First-principles data

At the PBEsol level, orthorhombic cesium monosilicide (Cmcm) shows a DOS within ~0.2 eV of E_F of 0.622 states/eV per atom.

At the PBE level, orthorhombic ordered Hf0.25Zr0.25Ti0.5N (Pmmm) (ε_biax = -0.8% in the (010) plane) shows a V/N of 10.8 Å³ per atom.

According to PET-OMat-S (machine-learned potential), In3AlAs3Bi (Amm2) (remark: without LO-TO splitting) has a top zone-centre optical mode of 278 cm^-1.

At the GFN1-xTB (tight binding) level, 1T-niobium diselenide (ε_biax = -1% in the (0001) plane) shows a V/N of 17.0 Å³ per atom. In experiments on unstrained NbSe2 (P-6m2), the volume is 22.24 Å³/atom (diffraction).

At the PBE level, HfSiO4 (P-4m2) shows a lowest zone-center optical phonon frequency (negative if imaginary) of -41.68 cm^-1.

At the PBEsol level, tetragonal LiLaZn4Ge4 (P4mm) (under uniaxial strain of -1.5% in the [110] direction) shows a mean transverse strain ε_trans of 0.548 %.

According to PBE, monoclinic ordered Mg0.125Zn0.875O (Pm) (under uniaxial strain of -0.5% in the [001] direction) has an a of 5.285 angstrom, a b of 3.293 angstrom, a cell parameter along the c axis of 11.30 angstrom, a ρ_calc of 5.151 g/cm3, an avg. NN distance r_NN of 1.994 angstrom and a shortest O–neighbor distance in the first coordination shell of 1.980 angstrom.

At the EAM (force field) level, cubic titanium (Fm-3m) shows a bulk modulus K of 99 GPa. In experiments on Ti (P63/mmc), the bulk modulus is 106 GPa (298 K).

According to revPBE, PdAu (R-3m) (+0.75% biaxial strain in the (10-10) plane) has a DOS within ~0.2 eV of E_F of 0.631 states/eV per atom and an average v_F of 5.251 10⁵ m/s.

At the PBE level, trigonal ordered CuIn0.5Ga0.5O2 (P-3m1) (ε_biax = -1.2% in the (0001) plane) shows an a of 3.148 angstrom, a cell parameter along the c axis of 11.72 angstrom, a ρ_calc of 6.202 g/cm3, an avg. NN distance r_NN of 1.921 angstrom, a shortest Ga–neighbor distance in the first coordination shell of 2.061 angstrom and a longest Ga bond length in the first coordination shell of 2.061 angstrom.

According to PBEsol, hexagonal zirconium nitride (P63/mmc) (under uniaxial strain of +0.5% in the [0001] direction) (remark: without LO-TO splitting) has a top zone-centre optical mode of 635 cm^-1.

According to SevenNet-0+D3(BJ) (machine-learned potential), trigonal ordered Cd0.25Zn0.75S0.5Se0.5 (P3m1) (under uniaxial strain of +2.4% in the [1-100] direction) has a V/N of 22.6 Å³ per atom.

According to PBE, tetragonal ordered CaZr0.5Ti0.5O3 (P4/mmm) has a calculated E_gap of 1.57 eV.

According to r2SCAN+D3(BJ)-ATM, tetragonal TiSi3O8 (I-42d) (I212121 configuration) has a ΔH_f of -3.04 eV atom⁻¹.

At the r2SCAN+rVV10 level, orthorhombic IrNiCuAl3 (Cmcm) shows a DOS within ~0.4 eV of E_F of 0.378 states/eV per atom.

According to PBEsol, IrNiCu4Ga4 (P4mm) has a V/N of 12.8 Å³ per atom.

According to TPSS, Heusler MnPd2Ge (Fm-3m) has a DOS within ~0.2 eV of E_F of 0.470 states/eV per atom, an average v_F of 5.943 10⁵ m/s, a spin polarization near the Fermi level of -9.94 % and a largest local spin magnetic moment μ_spin of 3.788 μB.

According to PBEsol, RbLiGe2 (Imm2) has a ρ_calc of 2.522 g/cm3, an avg. NN distance r_NN of 2.689 angstrom, an a of 4.753 angstrom, a b of 8.794 angstrom, a cell parameter along the c axis of 7.488 angstrom and a Rb-site bond length averaged over the 8 nearest neighbours of 3.667 angstrom.

According to HSE06, orthorhombic GeHfO4 (Cmmm) has a calculated E_gap of 3.13 eV.

At the MACE-MPA-0 (machine-learned potential) level, rhombohedral CaPbPt3O8 (R3m) shows a lowest zone-center optical phonon frequency (negative if imaginary) of 70.04 cm^-1.

At the PET-OMAD-S (machine-learned potential) level, zinc-blende gallium nitride (F-43m) (under uniaxial strain of +1.6% in the [001] direction) shows a lowest zone-center optical phonon frequency (negative if imaginary) of 524.1 cm^-1.

According to PBE, monoclinic Nb2CoInS2 (Pm) (ε_biax = -1.5% in the (001) plane) has a DOS within ~0.2 eV of E_F of 0.543 states/eV per atom, a strain energy per atom of 5.067 meV/atom and a mean in-plane stress σ_∥ (positive = tensile) of -3.071 GPa.

At the PBE level, hexagonal Ta5N6 (P63/mcm) (+1.6% axial strain along [11-20] at fixed cross-section) (remark: doubtful) shows a DOS within ~0.4 eV of E_F of 0.284 states/eV per atom.

According to PBEsol, rhombohedral YInN2 (R-3m) has a lowest zone-center optical phonon frequency (negative if imaginary) of 108.2 cm^-1.